{"compound": "tetragonal VTaSe5", "space_group": "#107", "system": "at 4.5 GPa", "method": "PET-OMAD-S (machine-learned potential)", "cell volume per atom [Å^3/atom]": 30.6}
{"compound": "tetragonal Pt9GdMg2", "space_group": "#127", "method": "PBE+U", "a-axis lattice constant [Å]": 9.022, "lattice parameter c [Å]": 5.257}
{"compound": "tetragonal NbBiSr2O6", "space_group": "#87", "method": "TPSS", "remark": "doubtful: it includes the strain energy of another functional's geometry", "E_form [eV atom⁻¹]": -2.50}
{"compound": "SrMnBi2", "space_group": "I-4m2", "system": "+1.5% uniaxial strain along [110]", "method": "PBE", "largest atomic spin magnetic moment [μ_B]": 4.479, "experimental value": "unstrained SrMnBi2 (I4/mmm): ordered moment 3.75 μB (single crystal, for Mn, 10 K, single-crystal neutron diffraction)"}
{"compound": "HfZr3CN3", "space_group": "R3m", "system": "+0.5% uniaxial strain along [1-100]", "method": "r2SCAN", "calculated energy band gap [eV]": 0.00}
{"compound": "hexagonal Ga4Ti5", "space_group": "#193", "method": "r2SCAN", "calculated energy band gap [eV]": 0.00}
{"compound": "Ga4Te2SeS", "space_group": "P3m1", "method": "HSE06@PBE", "calculated E_g (direct) [eV]": 0.524}
{"compound": "AlTaO4", "space_group": "I41/a", "method": "PBE", "mass density [g cm⁻³]": 7.647, "average nearest-neighbor distance [Å]": 1.836, "a-axis lattice constant [Å]": 4.805, "lattice parameter c [Å]": 10.23, "smallest separation between any aluminum atom and another atom [Å]": 1.799, "experimental value": "AlTaO4 (alumotantite, Pbcn): density 7.47 g/cm³"}
{"compound": "rhombohedral Sn2AsI", "space_group": "#166", "system": "at 1.5 GPa", "method": "vdW-DF-cx", "cell volume per atom [Å^3/atom]": 29.0}
{"compound": "SiGeSeS3", "space_group": "P1", "method": "PBEsol", "effective mass of electrons [m_0]": 0.70}
{"compound": "Ti4GeSi7", "space_group": "C2", "system": "-1.2% uniaxial strain along [001]", "method": "PBEsol", "density of states within about 0.4 eV of the Fermi energy [states/eV per atom]": 0.357}
{"compound": "orthorhombic CoRuMoNb", "space_group": "#47", "system": "+2.4% biaxial strain in the (001) plane", "method": "PBE", "cell volume per atom [Å^3/atom]": 14.6}
{"compound": "orthorhombic ordered Ga0.75Al0.25As", "space_group": "#25", "system": "+1% biaxial strain in the (100) plane", "method": "GFN1-xTB (tight binding)", "lowest optical-branch frequency at the BZ center (negative for an imaginary mode) [cm⁻¹]": 57.42}
{"compound": "AuCuHgI4", "space_group": "P222", "method": "HSEsol", "calculated energy band gap [eV]": 1.31}
{"compound": "theta-TaN", "system": "-1.5% biaxial strain in the (0001) plane", "method": "LDA", "cell volume per atom [Å^3/atom]": 10.2, "experimental value": "unstrained TaN (P-6m2): volume 10.78 Å³/atom (diffraction)"}
{"compound": "RuCo2NiSi8", "space_group": "Pmmm", "method": "PET-OMat-S (machine-learned potential)", "lowest optical-branch frequency at the BZ center (negative for an imaginary mode) [cm⁻¹]": 106.0}